DFT results

Mo2Co5Rh in Amm2
functional: DFT (PBEsol)
calculated band gap: 0.00 eV

C3 Nb2 Ti2 in C2/m, (001) face, film 5.3 angstroms in thickness
functional: hybrid DFT (HSE06)
calculated band gap: 0.00 eV

Co2 Fe6 N1, (101)-oriented film, ≈8-Å-thick layer, indices in the ordered crystal's lattice basis
functional: hybrid DFT (HSE06)
calculated band gap: 0.00 eV

Ru1 Ta1 in Cmmm
functional: DFT (LDA)
calculated band gap: 0.00 eV

SrCu2Se2 in P-3m1, (11-20) surface, 4.1 Å film
functional: DFT (PBEsol)
calculated band gap: 1.27 eV

Hf5 In1 in P4/mmm, (110) face, film 4.4 angstroms in thickness
functional: DFT (PBEsol)
calculated band gap: 0.00 eV

Ca1 Ir1 O3 in R-3, (0001) face, film 4.8 angstroms in thickness
functional: DFT (PBEsol)
calculated band gap: 0.00 eV
expt.: bulk Ca1 Ir1 O3 (post-perovskite, Cmcm): band gap = 0.34 eV (resistivity)

Sc5HfN6 in C2/m
functional: HSE03
calculated band gap: 0.00 eV

In2GaAlS6 in C2/c, (110) surface, 8.3 Å film
functional: hybrid DFT (HSE06)
calculated band gap: 2.80 eV

Ti2GaC MAX phase in P63/mmc, (10-10) surface, 7.9 Å film
functional: hybrid DFT (HSE06)
calculated band gap: 0.00 eV

Cu1 Ni3 Y2 in P6<sub>3</sub>/mmc
functional: hybrid DFT (HSE06)
calculated band gap: 0.00 eV

Ag3 In3 Mg1, (0001)-oriented film, approximately 11 Å thick, indexed in the ordered unit cell, with Zn on the outermost In sites
functional: HSE12+SOC
calculated band gap: 0.00 eV

Cu1 Ni1 Sn2 in P-3m1
functional: SCAN+rVV10
calculated band gap: 0.00 eV

ordered Pb<sub>2</sub>SnMgTe<sub>3.5</sub>S<sub>0.5</sub> in P1
functional: hybrid DFT (HSE06)
calculated band gap: 0.94 eV

ordered AlP<sub>0.5</sub>As<sub>0.5</sub> in P-6m2, (11-20) face, film 5.5 angstroms in thickness
functional: MVS
calculated band gap: 0.23 eV

AuCu3-type YbIn<sub>3</sub>, (111) face, film 13.2 angstroms in thickness
functional: hybrid DFT (HSE06)
calculated band gap: 0.00 eV

Fe2 Ge1 Mn1, (110)-oriented film, roughly 8 Å in thickness, outermost Fe sites occupied by Ru
functional: DFT (PBEsol)
remark: doubtful
calculated band gap: 0.00 eV

Co3 Fe4 Ni2 Pt1 in P4mm
functional: hybrid DFT (HSE06)
calculated band gap: 0.00 eV

Be1 Mg1 P4 Si2 in I-4
functional: hybrid DFT (HSE06)
calculated band gap: 1.98 eV

ordered Zr<sub>0.75</sub>Ti<sub>0.25</sub>S<sub>2</sub> in R-3m, 2D form, 2 monolayers
functional: HSE06+D3
calculated band gap: 1.43 eV

Nb2B3 in Cmcm
functional: hybrid DFT (HSE06)
calculated band gap: 0.00 eV

Ag1 Al1 Cu2 in Pmmn, (001) face, film 14.0 angstroms in thickness
functional: hybrid DFT (HSE06)
calculated band gap: 0.00 eV

Sn5GeS6, sheet
functional: WC
calculated band gap: 1.31 eV

Hf1 Nb11 in Cmmm, (010) face, film 13.9 angstroms in thickness
functional: hybrid DFT (HSE06)
calculated band gap: 0.00 eV

Au1 Cu1 O4 Rb10 Te2 in I4/mmm
functional: hybrid DFT (HSE06)
calculated band gap: 2.30 eV

Ba1 Rb2 Se4 Sn2 in C2/m, (100) face, film 8.1 angstroms in thickness
functional: WC
calculated band gap: 1.45 eV

Ag8 Au1 in I4/mmm, (100) face, film 17.2 angstroms in thickness
functional: hybrid DFT (HSE06)
calculated band gap: 0.00 eV

Ni1 P1 S1 in P2<sub>1</sub>/c, (010) face, film 8.2 angstroms in thickness
functional: hybrid DFT (HSE06)
calculated band gap: 0.00 eV

As1 Au1 Te1, (010)-oriented film, approximately 8 Å thick, indexed in the ordered unit cell, with P on the outermost As sites
functional: HSE03
calculated band gap: 0.00 eV

ordered Sc<sub>0.75</sub>In<sub>0.25</sub>N in Pmmn, (100) face, film 8.0 angstroms in thickness
functional: HSE12
calculated band gap: 0.65 eV

In3Al2N2P3 in Imm2, (100) surface, 5.6 Å film
functional: hybrid DFT (HSE06)
calculated band gap: 1.07 eV

Cu2 Ge1 S2 Se1 in Imm2
functional: WC
calculated band gap: 0.00 eV